| crystal | space group | system | functional | result | lab value |
|---|---|---|---|---|---|
| CoNi$_{3}$Al$_{4}$ | Im$\bar{3}$m, no. 229 | (001) plane strained biaxially by +0.5% | PBEsol | volumetric mass density 6.100 g/cm^3; mean NN distance 2.475 Å; shortest Ni nearest-neighbour distance 2.475 Å; longest Ni bond length in the first coordination shell 2.475 Å; perpendicular strain ε$_{⊥}$ along the (001) normal -0.693 % | - |
| CuPt-type In$_{0.5}$Ga$_{0.5}$P | - | - | PBEsol | volumetric mass density 4.506 g/cm^3; mean NN distance 2.402 Å; a 3.998 Å; length of lattice vector c 19.68 Å; average distance from the Ga site to its 4 nearest neighbors 2.402 Å | - |
| tin nitride | P31c, no. 159 | - | PBE | volumetric mass density 5.615 g/cm^3; mean NN distance 2.051 Å; a 9.199 Å; length of lattice vector c 6.653 Å; average distance from the Sn site to its 4 nearest neighbors 2.060 Å | Sn3N4 (γ, spinel, Fd-3m): density = 7.42 g/cm³ |
| ZrSi$_{7}$C$_{8}$ | R3m, no. 160 | - | PBE | volumetric mass density 3.563 g/cm^3; mean NN distance 1.916 Å; a 3.142 Å; length of lattice vector c 62.77 Å; average distance from the Zr site to its 4 nearest neighbors 2.132 Å | - |
| B3PSb2 | P3m1 | - | PBEsol | volumetric mass density 5.417 g/cm^3; mean NN distance 2.098 Å; a 3.538 Å; length of lattice vector c 8.682 Å; average distance from the B site to its 4 nearest neighbors 2.169 Å | - |
| ordered Sn$_{0.25}$Ge$_{1.75}$C | P3m1, no. 156 | - | PBEsol | volumetric mass density 5.872 g/cm^3; mean NN distance 2.093 Å; a 3.511 Å; length of lattice vector c 17.89 Å; average distance from the C site to its 4 nearest neighbors 2.104 Å | - |
| HfZr$_{2}$NbO$_{8}$ | Amm2, no. 38 | - | r²SCAN | volumetric mass density 7.265 g/cm^3; mean NN distance 2.051 Å; a 3.585 Å; lattice parameter b 7.158 Å; length of lattice vector c 10.37 Å; average distance from the Nb site to its 4 nearest neighbors 2.031 Å | - |
| Zr$_{2}$Ta$_{2}$TiSe$_{10}$ | P3m1, no. 156 | - | rev-vdW-DF2 | volumetric mass density 6.674 g/cm^3; mean NN distance 2.632 Å; a 3.594 Å; length of lattice vector c 30.74 Å; average distance from the Zr site to its 6 nearest neighbors 2.668 Å | - |
| wurtzite zinc sulfide | P6$_{3}$mc, no. 186 | hexagonal wurtzite as starting point | PBE | volumetric mass density 4.005 g/cm^3; mean NN distance 2.357 Å; a 3.846 Å; length of lattice vector c 6.307 Å; shortest distance between zinc and a neighbouring atom 2.357 Å | density = 4.09 g/cm³ (wurtzite 2H, X-ray density), a = 3.82, c = 6.238 Å (wurtzite) |
| L12 TaIr3 | Pm-3m | - | PBEsol | volumetric mass density 21.45 g/cm^3; mean NN distance 2.747 Å; a 3.885 Å; average distance from the Ta site to its 12 nearest neighbors 2.747 Å | density = 20.6 g/cm³ (approximate), a = 3.886 Å (diffraction) |
| V8Al2C3N3 | P3m1 | - | PBE | volumetric mass density 5.338 g/cm^3; mean NN distance 2.112 Å; a 2.925 Å; length of lattice vector c 22.66 Å; average V-site bond length (first coordination sphere) 2.046 Å | - |
| rock-salt CdTe | Fm-3m | - | PBE | volumetric mass density 6.918 g/cm^3; mean NN distance 3.065 Å; a 6.131 Å; average distance from the Cd site to its 6 nearest neighbors 3.065 Å | CdTe (cubic, F-43m): density = 5.85 g/cm³ |